compound  space group  system  functional  remark  calculated band gap [eV]  experimental value
BiSb  P4/mmm  started as P4/mmm  PBEsol  -  0.00  -
TaMn6Al3As3  P-6m2, #187  -  WC  -  0.00  -
ordered WS1.75Se0.25  P3m1, #156  1 GPa  HSE06@PBE  -  1.13  -
ordered Sn0.5Ge0.5O2  -  two-dimensional (2D) nanosheet, uniaxial strain of +1.6% parallel to the shortest primitive vector, no Poisson relaxation  PBE  -  2.50  -
B1 PbTe  -  uniaxially strained by -1.2% along [001]  GW (G₀W₀@PBE)  -  1.02  unstrained PbTe (rock-salt, Fm-3m): band gap = 0.3 eV
NbO2  C2/m, #12  -  vdW-DF2  -  0.00  NbO2 (I41/a): band gap = 0.88 eV
InAsO4  Cmmm  -  mBJ  -  2.07  -
ordered In1.5Al1.5N2P  P3m1, #156  -  PBEsol  -  0.00  -
Ga3P2As  P3m1  +1.5% shear strain between [11-20] and [0001]  PBEsol  -  1.16  -
rhombohedral graphite (C)  R-3m  started as C2/m  LDA (VWN)  doubtful: so small a gap may close between the k-points  0.02  C (phase not stated): band gap = 5.4 eV
CsTlF3  Fm-3m, #225  biaxial ε_∥ = +0.8%, (110) plane  HSE06@PBE  -  3.35  -
corundum-type In2O3  -  biaxial ε_∥ = +2%, (0001) plane  PBE0@PBE  -  2.85  unstrained In2O3 (rhombohedral (corundum-type), from the matched diffraction card and hexagonal indexing, R-3c): optical gap = 3.08 eV (powder, UV-visible absorption)
2H-Si0.5Ge0.5  -  -  HSE06  -  1.02  Si0.5Ge0.5 (alloy, amorphous): optical gap = 1.43 eV (film, hydrogenated a-Si,Ge:H, about 50 at.% Ge, magnetron sputtered, Tauc plot)
Sr2HgB2O6  R-3m, #166  -3% (0001) biaxial strain, out-of-plane dimension fixed  HSE06@PBE  -  3.19  -
CSi7  Cm  -  PBEsol  -  0.00  -
rhombohedral Ni3Se2  R32, #155  -1.5% (0001) biaxial strain, out-of-plane dimension fixed  LDA  -  0.00  -